First-principles data

Sc2ReO5 (P4/n), on the lattice of Y2ReO5 by DFT (PBE) → hole eff. mass (directional harmonic avg.) 2.300 mₑ
PbMgSSe (P-6m2) by PBE+D3(BJ) → hole eff. mass (directional harmonic avg.) 0.568 mₑ
Mg5Se4Te (I-4m2) by DFT (PBE) → hole eff. mass (directional harmonic avg.) 0.738 mₑ
Rb2Mg8YLuSb8 (C2/m), biaxially strained by +2% in the (001) plane by TPSS → hole eff. mass (directional harmonic avg.) 0.231 mₑ
alpha-LiGaO2 (R-3m), -1.2% uniaxial strain along [11-20] by WC (remark: doubtful) → hole eff. mass (directional harmonic avg.) 1.241 mₑ
Sn3GeO8 (Immm), biaxially strained by +1% in the (100) plane by TPSS → hole eff. mass (directional harmonic avg.) 1.404 mₑ
InAl3N4 (P3m1) by DFT (r2SCAN) → hole eff. mass (directional harmonic avg.) 0.761 mₑ
InAlSb2 (P-4m2), biaxially strained by +1% in the (110) plane by revPBE → hole eff. mass (directional harmonic avg.) 0.079 mₑ
GeSiO4 (Cc), on the lattice of SnSiO4 by DFT (r2SCAN) (remark: doubtful) → hole eff. mass (directional harmonic avg.) 3.198 mₑ
Cd2SnGeO6 (R3), constrained to the Zn2SnGeO6 lattice by DFT (PBEsol) → hole eff. mass (directional harmonic avg.) 1.595 mₑ
Sn4S2SeTe, atomically thin sheet by DFT (PBE) → hole eff. mass (directional harmonic avg.) 0.259 mₑ
BaPbZr2O6 (Pmm2), under uniaxial strain of +1.6% in the [001] direction, other dimensions fixed by DFT (PBE) (remark: doubtful) → hole eff. mass (directional harmonic avg.) 1.786 mₑ
Al2SbAs (P-4m2) by DFT-LDA → hole eff. mass (directional harmonic avg.) 0.188 mₑ, GH 35.09 GPa, VRH Young's modulus 89.06 GPa, second-order elastic constant C11 118.2 GPa, second-order elastic constant C12 26.50 GPa
CaMg2Bi2 (P-3m1), +1.5% axial strain in the [0001] direction by DFT-LDA → hole eff. mass (directional harmonic avg.) 0.122 mₑ, ΔE vs. the undeformed cell 1.097 meV per atom, uniaxial stress (tension positive) 0.879 GPa; vs lab value: unstrained CaMg2Bi2 (P-3m1): hole mass = 0.46 m_e (single crystal, density-of-states mass from room-temperature Seebeck and Hall data)
Ba3In2O6 (I4/mmm) by DFT (PBEsol) → hole eff. mass (directional harmonic avg.) 0.917 mₑ
GeSb2S4 (R3m) by r2SCAN+rVV10 (remark: doubtful: the gap is so narrow that the bands may be inverted) → hole eff. mass (directional harmonic avg.) 1.426 mₑ